First-principles data

Task: estimate the LDA result for CsCl-type CaPd [Pm-3m].
Answer: V/N 19.9 Å³ per atom

Q: What does PBE give for Ti2Si [R-3m] (remark: without LO-TO splitting)?
A: The highest-frequency Γ mode without LO–TO splitting is 407 cm^-1.

Q: What does SCAN give for trigonal GeNbAsO6 [P312]?
A: The V/N is 12.2 Å³ per atom.

Task: estimate the LDA result for cubic CdO [F-43m] (ε_biax = -2% in the (110) plane) (remark: without LO-TO splitting).
Answer: highest-frequency Γ mode without LO–TO splitting 378 cm^-1
In the lab, unstrained CdO (rocksalt, Fm-3m) shows a highest zone-centre phonon of 262 cm⁻¹ (infrared measurements).

Task: estimate the PBEsol result for monoclinic SiO2 [Cc] (at a pressure of 4 GPa) (remark: doubtful).
Answer: hole effective mass (harmonic mean over directions) 2.916 m_e

Task: estimate the MS2 result for VWO4 [I-4m2].
Answer: E_form -2.16 eV/atom

Task: estimate the PET-OMat-S (machine-learned potential) result for tetragonal PtNi2CuAl2 [P4mm].
Answer: shear modulus (VRH average) 49.59 GPa, polycrystalline Young's modulus (Hill) 135.4 GPa, stiffness matrix element C11 180.5 GPa, stiffness matrix element C12 157.5 GPa, stiffness matrix element C13 158.8 GPa and stiffness matrix element C33 195.0 GPa

Q: What does r²SCAN+D3(BJ) give for orthorhombic AlB3As4 [Imm2]?
A: The V/N is 15.7 Å³ per atom.

Q: What does PET-OMat-S (machine-learned potential) give for TiMoC [P3m1] (+2.4% biaxial strain in the (10-10) plane) (remark: doubtful: the cells may differ in a second way, such as a distortion that only some of them made, so their differences needn't come from the stated change)?
A: The V/N is 13.0 Å³ per atom.

Q: What does PBEsol give for cubic Pb2TiSiO6 [Fm-3m] (remark: without LO-TO splitting)?
A: The highest-frequency Γ mode without LO–TO splitting is 773 cm^-1.

Task: estimate the MACE-MPA-0 (machine-learned potential) result for Nb3Mo3CoAg [R3] (+1.5% biaxial strain in the (0001) plane).
Answer: V/N 16.3 Å³ per atom

Task: estimate the PET-OMat-S (machine-learned potential) result for ZrTi2VO8 [Cmm2].
Answer: lowest ω_opt(Γ) (< 0 if imaginary) -100.8 cm^-1

Q: What does LAK give for orthorhombic RuCoPtSi6 [Imm2] (ε_biax = +0.75% in the (100) plane)?
A: The mean density of states in a window of roughly ±0.2 eV centred on E_F is 0.169 states/eV per atom, the strain energy is 1.449 meV per atom and the average in-plane stress (tensile positive) is 2.364 GPa.

Q: What does PBEsol give for beta-CrPO4 [Cmcm] (remark: not the ground state)?
A: The hole effective mass (harmonic mean over directions) is 2.189 m_e and the max. atomic spin moment m_s is 2.795 μ_B.
Experiment gives it an ordered moment of 2.55 μB (for Cr, 5 K, powder neutron diffraction).

Task: estimate the PBEsol result for rhombohedral Hf2Zr2C3N [R-3m] (ε_biax = -1.2% in the (0001) plane).
Answer: a-axis lattice constant 3.226 Å, cell length c 32.16 Å, density 10.13 g/cc, average distance from each atom to its closest neighbor 2.266 Å, shortest C–neighbor distance in the first coordination shell 2.234 Å and first-shell C bond distance (max.) 2.347 Å

Q: What does PBEsol give for zinc-blende CdS (at a pressure of 6 GPa)?
A: The a-axis lattice constant is 5.678 Å, the density is 5.242 g/cc, the average distance from each atom to its closest neighbor is 2.459 Å, the shortest Cd–neighbor distance in the first coordination shell is 2.459 Å, the first-shell Cd bond distance (max.) is 2.459 Å and the volume change is -7.744 %.
In the lab, CdS (cubic, F-43m) at ambient pressure shows a = 5.82 Å (X-ray diffraction) and a density of 4.82 g/cm³.